With PBE, we obtain for Ru2TaV (space group No. 123) a volume per atom of 15 Å³/atom.

Calculations on rutile-type F2Ni (biaxially strained by +0.8% in the (001) plane) with PBEsol yield a volume per atom of 11 Å³/atom. In experiments on unstrained F2Ni (P42/mnm), the volume is 11.11 Å³/atom (diffraction).

Calculations on marcasite-type RuSb2 (space group Pnnm) with rev-vdW-DF2 yield a volume per atom of 22 Å³/atom. Experimentally, it has a volume of 21.05 Å³/atom (diffraction).

With rigid-ion Morse (force field), we obtain for MgO4Zn3 (space group No. 156) (under uniaxial strain of -0.8% in the [1-100] direction) a volume per atom of 12 Å³/atom.

Calculations on InAu2Sb (space group P-6m2) with vdW-DF-cx yield a volume per atom of 23 Å³/atom.

With PET-OMat-S+D3(BJ) (machine-learned potential), we obtain for S3SeZr2 (space group No. 156) a volume per atom of 22 Å³/atom.

Calculations on Mo4S3Se3Te2 (space group Pm) (-3% biaxial strain in the (001) plane) with PET-MAD-S 1.6+D3(BJ) (machine-learned potential) yield a volume per atom of 20 Å³/atom.

Calculations on CoFe3NiPt (space group No. 156) (biaxially strained by -2.25% in the (0001) plane) with EAM (force field) yield a volume per atom of 11 Å³/atom.

With PBE, we obtain for BaHf2O6Sr (space group No. 123) (biaxially strained by +1% in the (001) plane) a volume per atom of 15 Å³/atom.

Calculations on F6In2KMo (space group No. 225) with r2SCAN yield a volume per atom of 18 Å³/atom.

Calculations on L10 CoPt (space group P4/mmm) (at 1.5 GPa) with MEAM (force field) yield a volume per atom of 13 Å³/atom. As measured, CoPt (P4/mmm) at ambient pressure has a volume of 13.34 Å³/atom (diffraction).

Calculations on Co2CrFeN4 (space group No. 8) (biaxially strained by -1.5% in the (001) plane) with PBEsol yield a volume per atom of 9 Å³/atom.

Calculations on Co4Ir2MoW (space group No. 38) with PBEsol yield a volume per atom of 12 Å³/atom.

Calculations on AlGaIn2Sb4 (space group No. 42) (biaxially strained by -0.75% in the (001) plane) with MACE-MPA-0+D3(BJ) (machine-learned potential) yield a volume per atom of 31 Å³/atom.

With PBE, we obtain for AsGa2Sb (space group No. 156) (biaxially strained by +1% in the (0001) plane) a volume per atom of 27 Å³/atom.

With vdW-DF-cx, we obtain for SnZnTe2 (space group P4mm) a volume per atom of 30 Å³/atom.

Calculations on BNi (space group No. 194) (biaxially strained by +1% in the (0001) plane) with PET-OMat-S (machine-learned potential) yield a volume per atom of 9 Å³/atom. In experiments on unstrained BNi (Cmcm), the volume is 8.02 Å³/atom (diffraction).

With MACE-MPA-0 (machine-learned potential), we obtain for Co3RuSi8 (space group No. 12) (under 4.5 GPa pressure) a volume per atom of 13 Å³/atom.

Calculations on Co5Fe2 (space group No. 139) (biaxially strained by -1.5% in the (001) plane) with r2SCAN (remark: doubtful) yield a volume per atom of 11 Å³/atom.

Calculations on STeW (space group No. 187) with PBE+D3(BJ) yield a volume per atom of 21 Å³/atom.

With CHGNet 0.3.0 (machine-learned potential), we obtain for GaP (space group R-3m) (-1.6% biaxial strain in the (10-10) plane) a volume per atom of 21 Å³/atom. Experimentally, unstrained GaP (F-43m) has a volume of 20.24 Å³/atom (diffraction).

Calculations on Si4Ge3C (space group P-43m) (+3% biaxial strain in the (001) plane) with GFN1-xTB (tight binding) yield a volume per atom of 20 Å³/atom.

With PBEsol, we obtain for CoMoNiSi3 (space group No. 160) (biaxially strained by -0.8% in the (0001) plane) a volume per atom of 13 Å³/atom.

With PBE, we obtain for hexagonal diamond Sn a volume per atom of 36 Å³/atom. In the lab, Sn (I41/amd) shows a volume of 27.05 Å³/atom (diffraction).